## tetragonal FeCoPdNi [P4mm, tetragonal]
vdW-DF-C09 results
total magnetic moment per atom: 1.37 μB per atom
experimental value: FeCoPdNi (alloy, Fm-3m): saturation moment per atom 1.453 μB (50 K, isothermal magnetization)

## TiMnFeAl [F-43m], (110) surface, 4.1 Å film
DFT-PBEsol results
remark: doubtful
total magnetic moment per atom: 0.75 μB per atom